Calculations on AgCd8Sb32Sn16Zn7 (#81) with r²SCAN+rVV10 yield a net magnetic moment of 0.00 μB/atom.
With r2SCAN, we obtain for La3Tb (#139) a bulk modulus of 26 GPa.
Calculations on molybdenum substituting for arsenic in realgar (As4S4) (#14) with the study of a defect (r²SCAN+rVV10, along one configuration coordinate) yield a width of the defect's emission band at half its height, at 300 K of 0.20 eV and a defect's Huang-Rhys factor of 5.5.
Calculations on Zr2CoCuSn2 (P3m1) with r²SCAN+rVV10 yield a bulk modulus of 120 GPa.
With HSEsol, we obtain for Ag7Ga8KS8Te8 (#1) a calculated band gap of 1.65 eV.
With r2SCAN, we obtain for the (1 1 0) half-Heusler CoMnSb surface a surface energy of 1.40 J/m2.
Calculations on In4PSb3 (#25) with HSE06 yield a calculated least direct gap of 0.27 eV and a calculated band gap with spin-orbit coupling of 0.09 eV.
With r2SCAN, we obtain for the (100) surface of tetragonal Mo5Si3 (I4/mcm) a work function of 4.07 eV.
With r2SCAN, we obtain for Zr2Ti2N3 (C2/m) a net magnetic moment of 0.00 μB/atom.
With r²SCAN+U, we obtain for xanthiosite (As2Ni3O8) a largest atomic moment of 1.71 μB, a magnetisation of 0.00 T and a lead of parallel spins over the best other order of -8 meV per magnetic atom.
With r2SCAN, we obtain for Al16Ir7Ti6 (#225) a volume of 15.2 Å³/atom.
With r²SCAN+U, scaled to measurement, we obtain for Bi2CaF4Se2 (#139) an energy of Mn²⁺'s emission from r2SCAN+U of 2.32 eV.
Calculations on the (1 0 0) NScTi2 surface (#65) with r2SCAN yield a surface energy of 1.66 J/m2.
With HSE06, we obtain for CsCuMgS2 (#119) a net magnetic moment of 0.00 μB/atom.
With r²SCANh, we obtain for CrMoO7V (#2) a largest atomic moment of 2.35 μB, a magnetisation of 0.00 T and a lead of parallel spins over the best other order of -6 meV per magnetic atom.
With r²SCAN+U+rVV10, we obtain for O2V(M) a volume of 9.8 Å³/atom. In the lab, it shows a volume of 9.79 Å³/atom (diffraction).
Calculations on Cu2ZnGeTe3S (Cm) with HSE06+D3 yield a formation energy of -0.28 eV/atom.
Calculations on Cu8O40Ti15W (#1) with r2SCAN yield a volume of 10.7 Å³/atom.
With r2SCAN, we obtain for the (2 2 1) B2MnW2 surface (#127) a surface energy of 3.41 J/m2.
With r2SCAN, we obtain for AsCs2LiO4 (#36) a net magnetic moment of 0.00 μB/atom.
Calculations on the (10-10) MoO6Sc2 surface (#150) (against: water) with r²SCAN+rVV10 (remark: a learned potential puts a cut that couldn't be used 0.10 J/m² lower) yield a semilocal ionisation energy of 8.41 eV and a semilocal electron affinity of 5.73 eV.
With r2SCAN, we obtain for AlPmSi (#109) a bulk modulus of 90 GPa.
With RPBE, we obtain for the (10-11) AgSe2Sn surface (#166) a surface energy of 0.15 J/m2.
Calculations on the (010) surface of Ag2S3 (Fdd2) with r²SCAN+rVV10 yield a surface energy of 0.33 J/m2.